First-principles data

* molybdenum nickel arsenide MoNi<sub>9</sub>As<sub>2</sub> (space group #123), +2.4% biaxial strain in the (110) plane: r²SCAN mean atomic volume 11.7 Å³ per atom
* dihafnium nitride (space group #141), on the lattice of Ti2N: MS-PBEl mean density of states in a window of roughly ±0.2 eV centred on E<sub>F</sub> 0.376 states/eV per atom
* Zn<sub>3</sub>CdS<sub>3</sub>Se (space group #8): r²SCAN (remark: without LO-TO splitting) top zone-centre optical mode 321 cm^-1
* NbVRu4Zn2 (space group P4/mmm), -0.5% uniaxial strain along [110]: r²SCAN strain averaged over the two transverse directions 0.154 %
* intermetallic BaEu<sub>4</sub>Y<sub>4</sub> (space group #139): SevenNet-0 (machine-learned potential) ΔH<sub>f</sub> 0.13 eV atom⁻¹
* Ca2MgSi2Se7 (space group P-421m): DD-PBE0 optical absorption threshold at 10 per micron 4.254 eV, reflectance (589 nm) 15.98 %, index of refraction at 589 nm 2.332, Im(ñ) at 589 nm 0.000, index of refraction at 193 nm 2.453, Im(ñ) at 193 nm 1.752
* intermetallic Cu<sub>8</sub>Sn (space group #139): r²SCAN B<sub>0</sub> 145 GPa
* intermetallic Sr<sub>4</sub>AuCu<sub>3</sub> (space group #25): r²SCAN unit-cell edge length a 4.437 Å, lattice parameter b 4.479 Å, cell length c 11.51 Å, mass density 5.357 g/cm^3, mean NN distance 2.881 Å
* plutonium ruthenium carbide PuRu<sub>3</sub>C (space group #221): PET-OMat-S (machine-learned potential) (remark: without LO-TO splitting) top zone-centre optical mode 431 cm^-1
* chromium titanium niobium nitride CrTi<sub>2</sub>NbN<sub>4</sub> (space group #8), spins parallel: GGA-PBEsol total magnetic moment per atom 0.23 μB/atom
* intermetallic Zr<sub>3</sub>Fe<sub>2</sub>Ni (space group #139): SevenNet-l3i5 (machine-learned potential) modulus of rigidity (Hill average) 27.95 GPa, Young's modulus (Voigt–Reuss–Hill average) 78.99 GPa, C11 194.1 GPa, C12 143.6 GPa, C13 117.1 GPa, C33 220.4 GPa
* D019 Fe<sub>3</sub>Ge (space group #194), +1.2% uniaxial strain along [0001]: r²SCAN mean density of states in a window of roughly ±0.2 eV centred on E<sub>F</sub> 0.539 states/eV per atom, spin polarisation near the Fermi level -25.20 %, maximum local spin moment 2.642 μB, energy difference ΔE with respect to the unstrained lattice 1.427 meV/atom, uniaxial stress σ (positive in tension) 3.040 GPa; vs measured: unstrained Fe3Ge (hexagonal kagome, Mn3Sn type, P63/mmc): ordered moment = 2 μB (for Fe)
* Ca5MgTe5S (space group Cm), -1.5% biaxial strain in the (100) plane: HSE mean atomic volume 29.4 Å³ per atom
* Al<sub>5</sub>PAs<sub>3</sub>Sb (space group #5), C2 order with 50% unlike pairs: r²SCAN ΔH<sub>f</sub> -0.55 eV atom⁻¹
* intermetallic HfNi<sub>6</sub>Al (space group #38), on the lattice of HfPd6Al: r²SCAN total magnetic moment per atom 0.10 μB/atom
* chromium nickel phosphide CrNi<sub>5</sub>P (space group #123): GGA-PBEsol mean density of states in a window of roughly ±0.2 eV centred on E<sub>F</sub> 0.932 states/eV per atom, spin polarisation near the Fermi level 75.04 %, maximum local spin moment 2.347 μB, orbital magnetic moment μ<sub>L</sub> of the most magnetic species 0.008 μB